First-principles data

Within GW (G0W0@LDA), tetragonal BaTiO3 [P4mm] (on the lattice of PbTiO3) is found to have a calculated band gap of 3.6 eV. In the lab, BaTiO3 (P4mm) shows a band gap of 3.2 eV (undoped).
YTaO4 [Pmn21] was studied in SevenNet-l3i5 (machine-learned potential), where its formation energy equals -3.1 eV/atom. Experiment gives YTaO4 (M' monoclinic, P2/c) a formation enthalpy of -2067 kJ/mol (powder, 298 K, oxide melt solution calorimetry with literature oxide enthalpies).
PbSrHf2O6 [No. 25] was studied in PBEsol (remark: doubtful), where its hole mass (harmonic mean over directions) equals 1.727 m_e.
CuPt-ordered GaAlAs2 (-0.75% [0001] uniaxial strain) was studied in PBEsol0 (remark: doubtful: the k-mesh, or the interpolation on it, may be too coarse), where its calculated band gap equals 2.2 eV.
Within PBE, Cu2OSe [P3m1] is found to have a volume of 16 Å³/atom.
Within PBE+D3(BJ), Bi2Te3-type In2Te3 [R-3m] is found to have a volume of 30 Å³/atom. Experiment gives In2Te3 (F-43m) a volume of 35.18 Å³/atom (diffraction).
SrAu5 [No. 191] (-1.5% [0001] uniaxial strain) was studied in PW91, where its calculated band gap equals 0.0 eV.
Within PBEsol, HfZr3O8 [No. 121] ((110)-plane biaxial strain: +1.5%, cell clamped out of plane) is found to have a calculated band gap of 4.1 eV.
MnFePt3Ni3 [No. 115] was studied in vdW-DF2, where its volume equals 15 Å³/atom.
A two-dimensional structure of MoS2 (under an in-plane biaxial strain of +0.8%) was studied in REBO (force field), where its energy relative to the unstrained cell equals 2.284 meV/atom and its mean in-plane stress, positive in tension equals 1.555 N/m.
Within PBE, BeCd3S2Se2 [No. 156] (biaxial ε∥ = -0.5%, (11-20) plane) is found to have a hole mass (harmonic mean over directions) of 0.379 m_e.
orthorhombic NaH2N (+4.5% [001] uniaxial strain) was studied in PBEsol (remark: without LO-TO splitting), where its highest zone-center phonon frequency equals 3355 cm-1. Experimentally, unstrained NaH2N (Fddd) has a highest zone-centre phonon of 3261 cm⁻¹ (powder, 295 K, Raman spectroscopy).